Simulation summary

According to HSE, φ-AgIn2 in I4/mcm has a density of states within about 0.4 eV of the Fermi level of 0.334 states/eV per atom.
According to HSE, ordered In0.8Al0.2As0.6Sb0.4 in R3m has a calculated band gap of 0.00 eV.
According to GGA-PBEsol, Al6PAs5 in C222 has a formation energy of -0.46 eV per atom.
At the HSE level, Ta6CN2 in P-31m shows a volume of 13.4 Å³ per atom.
According to r²SCAN, Cd3As2O8 in P-1 has a volume of 14.2 Å³ per atom. When Cd3As2O8 (P21/c) is measured, the volume is 13.91 Å³/atom (diffraction).
According to r2SCAN+D4, K3Cs3Br2ClI3 in Cm (remark: doubtful: it includes the strain energy of another functional's geometry) has an energy of mixing from CsKBrI and CsKClI in the R3m structure of 1.093 meV/atom.
According to GGA-PBEsol, potassium lithium phosphide (KLi2P) in Pmmn has a bulk modulus of 24 GPa.
At the optB88-vdW level, PdLaSiN in P4/nmm shows a volume of 16.9 Å³ per atom.